DFT results

In the lab, MgSiO3 (P21/c) shows a volume of 10.61 Å³/atom (diffraction).
Q: What does PBE give for clinoenstatite (MgSiO3) (space group P21/c)?
A: The V/N is 11 Å³/atom.

Q: What does r2SCAN give for La2AuAgSb4 (space group P-4m2)?
A: The enthalpy of formation is -0.9 eV/atom.

Q: What does PBE give for MnCoPtPd (space group No. 25) (under uniaxial strain of -1.5% in the [100] direction)?
A: The longest Mn–X distance (X = first-shell neighbor) is 2.784 angstrom and the average strain perpendicular to the loading direction is 0.398 %.

Task: estimate the r2SCAN result for alpha2-Ti₃Al.
Answer: lowest ω_opt(Γ) (< 0 if imaginary) 156.0 cm-1

Task: estimate the r2SCAN result for a 2D slab of PbSe (uniaxially strained in-plane by -1%, normal to a shortest lattice vector).
Answer: electron affinity 3.0 eV

Experiment gives unstrained PdTe2 (P-3m1) a volume of 23.90 Å³/atom (113 K, diffraction).
Task: estimate the MACE-MPA-0 (machine-learned potential) result for merenskyite (PdTe₂) (under biaxial strain of +1.6% in the (0001) plane).
Answer: V/N 26 Å³/atom

Task: estimate the MACE-MPA-0 (machine-learned potential) result for HfTaWC (space group P-6m2).
Answer: V/N 15 Å³/atom

Task: estimate the r²SCAN+rVV10 result for TaNbN2 (space group P3m1) (at 2.5 GPa).
Answer: density of states within about 0.4 eV of the Fermi energy 0.266 states/eV per atom

Q: What does PBE give for Hf₄ZrC₂N₃ (space group No. 44) (under biaxial strain of +3% in the (001) plane) (remark: doubtful)?
A: The ΔE vs. the undeformed cell is 34.97 meV per atom.

Task: estimate the PBE result for CePbAl₂O₆ (space group No. 155) (under biaxial strain of -2.4% in the (0001) plane).
Answer: out-of-plane strain ε⊥ for the (0001) orientation 1.319 %

Q: What does PBE give for epsilon-Fe (under uniaxial strain of +3% in the [112̄0] direction) (remark: doubtful; without LO-TO splitting)?
A: The maximum zone-center phonon frequency (no LO-TO splitting) is 323 cm-1.

Q: What does PBE give for GaScO3 (space group Cm)?
A: The mass density is 4.463 g/cc, the average nearest-neighbor distance ⟨dNN⟩ is 1.941 angstrom, the cell length a is 12.83 angstrom, the unit-cell edge length b is 3.200 angstrom, the c-axis lattice parameter is 6.090 angstrom and the conventional-cell β is 104.5 degrees.

Q: What does PET-OMAD-S (machine-learned potential) give for LaAgPbSb (space group No. 129) (remark: without LO-TO splitting)?
A: The maximum zone-center phonon frequency (no LO-TO splitting) is 132 cm-1.

Task: estimate the PW91 result for a 2D slab of InSe.
Answer: ionization potential 6.0 eV

Q: What does PET-OMat-S (machine-learned potential) give for HfTiN (space group No. 6)?
A: The K0 is 192 GPa.

Task: estimate the rev-vdW-DF2 result for ScGe2SbTe5 (space group P3m1) (+3% biaxial strain in the (0001) plane).
Answer: V/N 30 Å³/atom

When unstrained WSi2 (I4/mmm) is measured, the volume is 13.48 Å³/atom (diffraction).
Task: estimate the LAK result for C11b WSi₂ (under biaxial strain of -1.2% in the (001) plane).
Answer: V/N 13 Å³/atom

Q: What does PBE give for Na₅Sb₅P₆H₂ (space group No. 8)?
A: The electron band mass is 0.44 m₀.

Q: What does PBE+D3 give for NaLaS₂ (space group No. 141) (starting from the I41/amd structure) (remark: doubtful: it includes the strain energy of another functional's geometry)?
A: The enthalpy of formation is -2.0 eV/atom.

Task: estimate the HSE06@PBE result for PbZr₃O₄H₆ (space group No. 225) (at 12 GPa).
Answer: calculated electronic band gap 2.6 eV

Q: What does PBEsol give for Cd2PF (space group R-3m)?
A: The calculated electronic band gap is 0.0 eV.

Task: estimate the PBE+U result for Cs₂LiVO₄ (space group No. 36) (under biaxial strain of -2% in the (001) plane).
Answer: electron band mass 3.66 m₀

Q: What does MACE-MPA-0 (machine-learned potential) give for SnSi₂ (space group No. 44) ([010], [001] shear strain component = +2.25%)?
A: The ΔE vs. the undeformed cell is 1.527 meV per atom and the τ_shear is 0.867 GPa.

Task: estimate the r2SCAN result for InGaZnO4 (space group R3m).
Answer: directional harmonic mean hole mass ⟨1/mh*⟩⁻¹ 1.165 m₀

Q: What does PBEsol give for Ge₂SbGaS₅ (space group No. 156) (remark: doubtful: the gap is so narrow that the bands may be inverted)?
A: The electron band mass is 0.27 m₀.

Q: What does PBE give for trigonal LiNbO₃ (under uniaxial strain of +0.8% in the [112̄0] direction)?
A: The average strain perpendicular to the loading direction is -0.187 %.

Task: estimate the PET-MAD-S 1.6 (machine-learned potential) result for TaWMoN₃ (space group No. 146).
Answer: modulus of rigidity (Hill average) 142.3 GPa, E_VRH 365.9 GPa, elastic stiffness c11 477.6 GPa, elastic stiffness c12 185.7 GPa, elastic stiffness c13 171.8 GPa and elastic stiffness c33 550.3 GPa

Q: What does PBE+U give for V3Mn3O8 (space group R-3m)?
A: The V/N is 12 Å³/atom.

Q: What does r2SCAN give for Ag₆ZnSn (space group No. 25) (at 5 GPa)?
A: The longest Ag–X distance (X = first-shell neighbor) is 3.007 angstrom and the relative change in volume ΔV/V0 is -4.502 %.

Task: estimate the PBE result for RuIrNi₂Si₈ (space group No. 123).
Answer: density of states within about 0.4 eV of the Fermi energy 0.288 states/eV per atom

Q: What does PET-OMat-S+D3(BJ) (machine-learned potential) give for CsRbSn₂I₆ (space group No. 123)?
A: The enthalpy of formation is -1.2 eV/atom.

In experiments on MnZn3 (Pm-3m), the volume is 14.38 Å³/atom (diffraction).
Q: What does PBE give for L12 MnZn3 (space group Pm-3m) (no spin)?
A: The V/N is 13 Å³/atom.